DFT results

Experimentally, Si0.5Ge0.5 (alloy, amorphous) has an optical gap of 1.45 eV (film, hydrogenated a-Si,Ge:H, about 50 at.% Ge, glow discharge, Tauc plot). Within GW (G0W0@PBE), zincblende Si₀.₅Ge₀.₅ (space group F4̄3m) is found to have a theoretical E_gap of 1.0 eV.

When Ga1.5Al0.5O3 (alloy, monoclinic beta, C2/m) is measured, the band gap is 5.15 eV (film, XPS energy loss onset). Within RPBE, ordered Ga₁.₅Al₀.₅O₃ (space group R3) ((0001) plane strained biaxially by +1.6%, remaining dimensions unchanged) is found to have a theoretical E_gap of 3.2 eV.

Within TPSS, Si4 Ti3 W1 (space group Pmm2) (under uniaxial strain of -4.5% in the [001] direction) is found to have a theoretical E_gap of 0.0 eV.

Measurements on Mo0.5W0.5Se2 (monolayer, P63/mmc) find an optical gap of 1.63 eV (monolayer, 12 K, photoluminescence). WMoSe4 (space group P-6m2) (+1.2% biaxial strain in the (0001) plane) was studied in GW (G0W0@PBE), where its theoretical E_gap equals 1.2 eV.